GGA-PBEsol predicts that ErTiSi in P4/nmm has a volume of 19.9 Å³ per atom.
PET-OMAD-S (machine-learned potential) predicts that PtAg₃ in P6₃/mmc (relaxed from Cmcm) has a lowest optical phonon at the zone centre (negative if imaginary) of -75.53 cm⁻¹.
PET-MAD-S 1.6 (machine-learned potential) predicts that Hg₈S₃Se₄Te in P4/mmm has a volume of 23.7 Å³ per atom.
PET-OMat-S (machine-learned potential) gives AlMo₅W₃ in Imm2 a volume of 15.8 Å³ per atom.
GGA-PBEsol predicts that HfTa₄W₅ in P4/mmm has a calculated band gap of 0.00 eV.
GGA-PBEsol gives SrCuBi in P4/nmm a shear modulus (Hill average) of 23.40 GPa, a Young's modulus (Hill average) of 59.54 GPa, an elastic constant C11 of 78.98 GPa, an elastic constant C12 of 24.48 GPa, an elastic constant C13 of 28.70 GPa and an elastic constant C33 of 70.62 GPa.
N12-SX predicts that SrMg₆Al₂ in P4/mmm (under biaxial strain of -0.75% in the (001) plane) has a calculated band gap of 0.00 eV.
In the lab, C8H5ClN4 (P-1) shows a = 3.755, b = 10.098, c = 11.314 Å (187 K, X-ray diffraction, on the paper's own axes). r2SCAN+D3(BJ) gives C₈H₅ClN₄ in P1̄ (under biaxial strain of -0.5% in the (001) plane) a lattice constant a of 3.671 Å, a lattice constant b of 9.825 Å, a lattice constant c of 11.31 Å, a density of 1.624 g/cm³, a mean distance to the nearest neighbour of 1.218 Å and a shortest distance from C to its first shell of neighbours of 1.081 Å.
PBE0-1/3 gives Ba₂HfZrF₁₂ in C222 a calculated smallest direct gap of 10.66 eV.
r²SCAN gives ZnAl₄As₄S in R3m a formation energy of -0.70 eV per atom.
GGA-PBEsol predicts that SnHg₃S₄ in P4̄3m (under biaxial strain of +1% in the (001) plane) has a calculated smallest direct gap of 0.957 eV.
In experiments on K2PdF6 (P-3m1), the volume is 14.68 Å³/atom (diffraction). r²SCAN gives K₂PdF₆ in Fm3̄m a volume of 15.2 Å³ per atom.
r²SCAN predicts that Cu₆Hf₂TaAs₆ in P3̄1m (under biaxial strain of -3% in the (112̄0) plane) has a density of states within about 0.4 eV of the Fermi level of 0.347 states/eV per atom, an energy relative to the unstrained cell of 18.05 meV/atom and a mean in-plane stress, positive in tension of -5.827 GPa.
In experiments on C11H7AuIN (P-1) at ambient pressure, the volume is 13.35 Å³/atom (296 K, diffraction). r2SCAN+D3(BJ) gives C₁₁H₇AuIN in P1̄ (external pressure of 4 GPa) a volume of 10.5 Å³ per atom.
MACE-MPA-0 (machine-learned potential) gives Hf₃FeRh₂ in P4/mmm (remark: without LO-TO splitting) a highest zone-center phonon of 178 cm⁻¹.
WC predicts that CoNi₂Zn in P4/mmm has a density of states within about 0.2 eV of the Fermi level of 1.274 states/eV per atom, a mean Fermi velocity of 2.057 10⁵ m/s, a spin polarisation near the Fermi level of -73.60 % and a largest spin moment on one atom of 1.527 μB.